DFT results

SevenNet-0 (machine-learned potential) gives RhCoRu2Ni2 (space group Cm) an atomic volume of 12.5 Å3/atom.
r2SCAN meta-GGA gives In5AlAs4P2 (space group P1) an atomic volume of 26.5 Å3/atom.
HSE06 hybrid DFT predicts that LaPo (space group Fm-3m) has an atomic volume of 36.1 Å3/atom.
HSE06+D3 gives ScAsS4 (space group P-1) an atomic volume of 23.4 Å3/atom.
HSE06 hybrid DFT gives TaRh3 (space group P63/mmc) an atomic volume of 14.2 Å3/atom. In the lab, TaRh3 (Pm-3m) shows a volume of 14.38 Å³/atom (diffraction).
GGA-PBEsol predicts that Al2NP (space group P1) (remark: doubtful: it relaxed to a cell whose proportions differ from the given one's by over 8%) has an atomic volume of 14.7 Å3/atom.
r2SCAN meta-GGA predicts that LaOCl (space group P4/nmm) has an atomic volume of 19.6 Å3/atom. In experiments on LaOCl (P4/nmm), the volume is 19.47 Å³/atom (293 K, diffraction).
r2SCAN meta-GGA predicts that Sc4Sb3Te (space group Cmmm) has an atomic volume of 25.5 Å3/atom.
HSE06+D3 predicts that AlBr3 (space group C2/m) has an atomic volume of 28.1 Å3/atom. Experimentally, AlBr3 (P21/c) has a volume of 33.86 Å³/atom (diffraction).
r²SCAN+D3(BJ) gives SnPt2O6 (space group C2/m) an atomic volume of 12.1 Å3/atom.
GGA-PBEsol predicts that ordered Si4Sn1.5Ge1.5C (space group C2) has an atomic volume of 19.7 Å3/atom.
r2SCAN meta-GGA gives Li2BaAsP (space group Fmm2) an atomic volume of 21.2 Å3/atom.
SevenNet-l3i5 (machine-learned potential) predicts that LaThPt4Si4 (space group Cmmm) has an atomic volume of 18.4 Å3/atom.
r²SCAN+SOC gives NbCuTe2 (space group P21/m) an atomic volume of 22.7 Å3/atom.
r2SCAN meta-GGA predicts that Ca2SnS4 (space group Pbam) has an atomic volume of 22.9 Å3/atom.
HSE06 hybrid DFT predicts that KLiMnCl6 (space group P312) has an atomic volume of 26.9 Å3/atom.